Calculated properties

Within LAK, spinel FeCr2S4 in Fd-3m (at 2.5 GPa) is found to have a density of states within about 0.4 eV of the Fermi level of 0.390 states/eV per atom, a spin polarisation near the Fermi level of 99.95 % and a largest spin moment on one atom of 3.481 μB. In experiments on FeCr2S4 (Fd-3m) at ambient pressure, the ordered moment is 4.2 μB (powder, for Fe, neutron diffraction).
Within AM05, HfIn in Pm-3m is found to have a density of states within about 0.2 eV of the Fermi level of 1.243 states/eV per atom and a mean Fermi velocity of 3.799 10⁵ m/s.
RbSnBr2I in P4/mmm was studied in GGA-PBEsol (remark: doubtful: the gap is so narrow that the bands may be inverted), where its hole mass (harmonic mean over directions) equals 0.046 m_e.
Within GGA-PBE, Co in Fm-3m is found to have a bulk modulus of 224 GPa. In experiments on it, the bulk modulus is 187 GPa (fcc).
Pb2Cd2S3Se in P3m1 was studied in GGA-PBEsol, where its energy of formation equals -0.44 eV/atom.
Within GGA-PBEsol, InAlN2 in R-3m (+0.5% biaxial strain in the (0001) plane) is found to have a strain normal to the (0001) plane of -0.199 %.
Within GGA-PBE, InScO3 in R3m is found to have a mean electron mass of 0.29 m_e.
Within GGA-PBEsol, Sr2TiRuO6 in I4/m is found to have a density of states within about 0.2 eV of the Fermi level of 0.286 states/eV per atom, a spin polarisation near the Fermi level of -49.47 % and a largest spin moment on one atom of 1.328 μB.